Computed values

At the r²SCAN level, Ba2FeNi2N2 in Cmce shows a mass per unit volume of 5.67 g/cm^3, a ΔE vs. competing phases of 65 meV per atom, a cohesion energy of 4.42 eV/atom and a N(EF) of 0.34 per eV per atom. At the r²SCAN level, Ca3MoO5 in P21/c shows a mass per unit volume of 4.05 g/cm^3, a ΔE vs. competing phases of 98 meV per atom and a cohesion energy of 5.70 eV/atom. According to r²SCAN, (NO2)2Zr4(NO3)(PO4)2(OH)F10 in P1 has a formation energy of -2.38 eV/atom. According to r2SCAN+rVV10, γ-manganese selenide has a theoretical band gap of 2.34 eV. In the lab, MnSe (P63mc) shows a band gap of 3.5 eV (nanostructure, optical gap). According to r2SCAN+U, Sr4GaTi2RuO12 in C2/m has a maximum local magnetic moment of 1.50 Bohr magnetons, a magnetisation μ0M of 0.00 T and a magnetic energy difference ΔE = E_other − EFM (lowest-energy other order) of -44.1 meV per magnetic atom. According to r2SCAN+rVV10, MgAlPO in P2 has a mass per unit volume of 2.65 g/cm^3, a ΔE vs. competing phases of 104 meV per atom and a cohesion energy of 4.77 eV/atom. At the HSE06 level, LaBiOSeS in P4/nmm shows a theoretical minimum direct band gap of 1.20 eV. In the lab, it shows a band gap of 0.5 eV (polycrystal, diffuse reflectance). At the r²SCAN level, ordered Cd0.8Zn0.2S in R3m shows a formation energy of -0.82 eV/atom. At the r2SCAN+U level, Sr2YMn2FeO9 in P-3c1 shows a formation energy of -2.64 eV/atom. According to r²SCAN, V3W5Cu2 in P21/m has a V/N of 14.3 Å³ per atom. According to r2SCAN+U, Fe19Ga9O40 in C2 has a maximum local magnetic moment of 3.95 Bohr magnetons, a magnetisation μ0M of 0.97 T and a magnetic energy difference ΔE = E_other − EFM (lowest-energy other order) of -101.9 meV per magnetic atom. At the r²SCAN level, MgFe10V6O24 in C2/m shows a formation energy of -2.08 eV/atom. At the PET-OMat, harmonic, on a structure that the potential relaxed and DFT didn't level, YRu3P4 in P21/m shows a lowest Γ-point optical phonon frequency from a machine-learned potential (negative if imaginary) of 24 cm-1, a highest Γ-point phonon frequency without LO-TO splitting (machine-learning potential) of 472 cm-1, a phonon ω_min over cell-doubling q (ML potential, < 0 if imaginary) of 12 cm-1, an imaginary soft-mode frequency from an ML potential (most negative value, 0 if none) of 0 cm-1, a phonon ω_max (MLIP) of 472 cm-1 and an average phonon frequency from a machine-learning interatomic potential of 248 cm-1. According to r2SCAN+U, Fe2Ti2O7 in C2/c has a mass per unit volume of 4.72 g/cm^3. At the HSE06 level, Ba2BeP2 in Ibam shows a theoretical minimum direct band gap of 1.23 eV. At the r²SCAN level, Sr3V2MoGe3 in Pmmn shows a formation energy of -0.44 eV/atom. At the r²SCAN level, Mn2CoPd in Fm-3m shows a shear modulus of 74 GPa and a Young's modulus of 192 GPa. At the r²SCAN level, Cs2InSbCl6 in Fm-3m shows a magnetic moment per atom of 0.00 μB/atom. At the r2SCANh level, Sr2MnO3 in Pca21 shows a V/N of 15.7 Å³ per atom. According to HSE06, delta-aluminum oxyhydroxide in Pmn21 has a formation energy of -2.36 eV/atom. Experimentally, AlO(OH) (boehmite, Cmcm) has a formation enthalpy of -1000 kJ/mol (298 K). At the r2SCAN+rVV10 level, HfO(C2O4) in Pnna shows a V/N of 11.8 Å³ per atom. At the r2SCAN+rVV10 level, Ni3GaAs3 in P21/m shows a magnetic moment per atom of 0.00 μB/atom. According to GGA-PBEsol, TaPtAs in Pnma has a mass per unit volume of 15.11 g/cm^3, a ΔE vs. competing phases of 371 meV per atom and a N(EF) of 0.35 per eV per atom. According to r2SCAN+rVV10, GaC in C2 has a V/N of 14.0 Å³ per atom.